{"formula": "ZrY2Mg6", "sg": "P6/mmm", "case": "neutral Zr_Y defect, 27-atom supercell", "xc": "DFT-PBEsol", "density of states within about 0.4 eV of the Fermi energy [states/eV per atom]": 0.869}
{"formula": "GaCa3O", "sg": "Pm-3m", "xc": "DFT-PBEsol", "density of states within about 0.4 eV of the Fermi energy [states/eV per atom]": 0.566}
{"formula": "TiW2MoAl12", "sg": "Pmm2", "case": "neutral Mo-on-W antisite (site 2 of 2), 32-atom cell", "xc": "rev-vdW-DF2", "density of states within about 0.4 eV of the Fermi energy [states/eV per atom]": 0.398}
{"formula": "FeTiSi", "sg": "Pnma", "xc": "DFT (LDA)", "density of states within about 0.4 eV of the Fermi energy [states/eV per atom]": 0.589}
{"formula": "AlPd3", "sg": "P4/mbm", "case": "Ga_Al defect, on 1 of 8 sublattice sites", "xc": "DFT-PBEsol", "density of states within about 0.4 eV of the Fermi energy [states/eV per atom]": 0.639}
{"formula": "V2MgO4", "sg": "I41/amd", "xc": "MS-B86bl", "remark": "not the ground state", "density of states within about 0.4 eV of the Fermi energy [states/eV per atom]": 0.493, "spin polarisation of the electronic states near the Fermi level [%]": 99.33, "largest on-site spin moment [Bohr magnetons]": 1.859, "measured": "ordered moment 0.7 μB (for V, neutron diffraction)"}
{"formula": "SrCuO2", "sg": "Cmcm", "case": "Fe substituting for Cu, 1 in 8", "xc": "DFT-PBEsol", "density of states within about 0.4 eV of the Fermi energy [states/eV per atom]": 0.196, "spin polarisation of the electronic states near the Fermi level [%]": -3.84, "M_tot per cell [Bohr magnetons]": 2.809, "largest on-site spin moment [Bohr magnetons]": 2.416}
{"formula": "PdSnTe4", "sg": "P21/c", "xc": "DFT-r2SCAN", "density of states within about 0.4 eV of the Fermi energy [states/eV per atom]": 0.517}